r2SCAN+rVV10 run on rock-salt SnSe (Fm-3m) finished: bulk modulus = 56 GPa [experiment: SnSe (alpha-SnSe, GeS type, orthorhombic Pnma): bulk modulus = 31.1 GPa (synchrotron powder XRD in DAC)]
r2SCAN+rVV10 run on P3NSe3 (R3) finished: static dielectric constant = 10.7
r2SCAN+rVV10 run on tetragonal KMgP (P4/nmm, #129) finished: change of the mean refractive index with pressure = -3.37 10⁻³ per GPa, largest stress-optic coefficient = 15.3 per TPa, largest acousto-optic figure of merit for longitudinal sound = 6.09 10⁻¹⁵ s³/kg, largest Brillouin figure n⁷p²/ρv = 43.0 10⁻⁹ m² s/kg
DFT-HSE06 run on wollastonite-type CaGeO₃ finished: calculated least direct gap = 5.59 eV
r2SCAN with spin-orbit coupling run on KAs4O6Cl (P6/mmm) finished: spin splitting at the valence edge in r2SCAN = 0.000 meV, Rashba coefficient of the valence edge in r2SCAN = 0.00 eV Å, split-off energy of the conduction edge in r2SCAN = 0.105 eV, spin splitting at the conduction edge in r2SCAN = 0.000 meV, Rashba coefficient of the conduction edge in r2SCAN = 0.00 eV Å
r2SCAN+rVV10 run on monoclinic MgMoO₄ (P2/c, #13) finished: magnetic moment = 0.00 μB/atom
r2SCAN+rVV10 run on trigonal BaMg₂CoH₈ (P3̄m1, #164) finished: magnetic moment = 0.00 μB/atom
DFT (LDA) run on hexagonal K₂W₄O₁₃ (P6, #168) finished: electronic permittivity = 5.15, lowest optical vibration at Γ = 36 cm⁻¹, highest vibration at Γ, with the longitudinal shift = 993 cm⁻¹, mean frequency of the polar vibrations = 98 cm⁻¹
anisotropic Eliashberg theory in PBEsol run on rhombohedral LiGe₂P₂ (R3̄m, #166) finished: superconducting temperature by anisotropic Eliashberg theory = 1.4 K
r2SCAN+rVV10 run on tetragonal KBa₂AgO₄ (I4/mmm, #139) finished: density = 5.75 g/cm³, energy above competing phases = -19 meV/atom, cohesive energy = 4.40 eV/atom
an independent-particle absorption spectrum (r2SCAN, shifted to HSE06's gap) run on monoclinic CuMgF₅ (C2/c, #15) finished: birefringence at 589 nm = 0.487, refractive index at 589 nm = 1.75, calculated height of the onset of absorption above the band gap = 0.05 eV
DD-r2SCANH with spin-orbit coupling run on rhombohedral HfSe₂ (R3̄m, #166) finished: calculated band gap = 1.12 eV [experiment: HfSe2 (P-3m1): band gap = 1.1 eV]